Simulation summary

Ag11 Sb1 in C2/m by r2SCAN → average volume per atom 18.1 Å³/atom
Mo1 Ni2 V5 in P4̄m2 by r2SCAN → average volume per atom 12.8 Å³/atom
B8 Pb2 Sc2 Zr3 in P6̄m2 by PBEsol → average volume per atom 13.0 Å³/atom
Hf1 Mg1 N2 in I4₁/amd by HSE06 → theoretical electronic band gap 1.79 eV
Ag2 As3 Li7 in P6₃cm, interstitial H atom by r2SCAN+rVV10, against HSE06's band edges → depth of the deepest CTL from the closest band edge 0.07 eV, donor transition level below the conduction band minimum 0.19 eV, acceptor ionization energy 0.07 eV, H⁺ interstitial formation energy at the valence band edge 1.35 eV
Al3 F11 in I4₁/amd, (101) slab by r2SCAN (remark: may be polar) → γ_surf 1.00 J/m^2
Hf1 N2 Tm1 in I4₁/amd, (001) slab by r2SCAN → work function Φ 1.73 eV
Ba2 Cs1 Li2 Pt2 in I4/mmm by r2SCAN+rVV10 → modulus of rigidity 8 GPa, modulus of elasticity 20 GPa
Al1 Be3 Cu1 O5 in R3m by PBEsol → compression modulus 203 GPa
Ag16 Mg7 Pd1 Se32 Si8 in P4̄2m by HSEsol → average volume per atom 24.4 Å³/atom
Be2 Cd1 O4 Zn1 in Pc by r2SCAN → average volume per atom 9.8 Å³/atom
Na3LiMg(SO4)3 in Ia-3 by HSE06 → theoretical electronic band gap 7.26 eV
antiperovskite La3InN in Pm-3m by PBEsol → average volume per atom 26.0 Å³/atom [expt.: volume 26.96 Å³/atom (diffraction)]
ordered Ga₀.₅Al₀.₅Te in C2/c by r2SCAN → theoretical electronic band gap 1.17 eV
Nb1 Te8 Zr1 in P4/mcc, (310) slab by r2SCAN+rVV10 (remark: perhaps lowered by a distortion) → γ_surf 0.40 J/m^2
LaInO3 in R-3 by HSE06 → theoretical electronic band gap 3.51 eV